According to DFT (PBEsol), NaLiNb₂O₆ [R3, #146] (ε_biax = +2% in the (0001) plane, all other strains zero) has an energy relative to the unstrained cell of 5.604 meV/atom and a mean in-plane stress, positive in tension of 4.146 GPa.
According to DFT (PBE), Na3Ag2Cl5 [C2/m] (+1.5% uniaxial strain along [001]) has a volume of 22.7 Å³/atom.
At the WC level, rock-salt ScS [Fm-3m] (-1% biaxial strain in the (001) plane) shows a lowest optical phonon at the zone centre (negative if imaginary) of 314.6 cm⁻¹.
According to DFT (PBE), Cd₂SnMgO₄ [Pmm2, #25] (biaxially strained by +1.6% in the (001) plane) has a lattice constant a of 3.635 Å, a lattice constant b of 7.588 Å, a lattice constant c of 4.782 Å, a density of 5.436 g/cm³, a mean distance to the nearest neighbour of 2.101 Å and a shortest distance from Sn to its first shell of neighbours of 2.198 Å.
At the LAK level, Ru₃RhAl₄ [Im3̄m, #229] (remark: doubtful) shows a density of states within about 0.4 eV of the Fermi level of 0.577 states/eV per atom.
At the rVV10 level, a two-dimensional (2D) nanosheet of W₂MoS₆ (isotropic in-plane strain of +1%) shows an ionization potential of 5.93 eV.
At the DFT (PBEsol) level, CsHgSe [Cmcm, #63] shows a volume of 35.8 Å³/atom.
According to DFT (PBE), SiGe [R3̄m, #166] (remark: without LO-TO splitting) has a highest zone-center phonon of 457 cm-1. In the lab, Si0.5Ge0.5 (diamond-type random alloy, Fd-3m) shows a highest zone-centre phonon of 490 cm⁻¹ (film, 300 K, Raman scattering).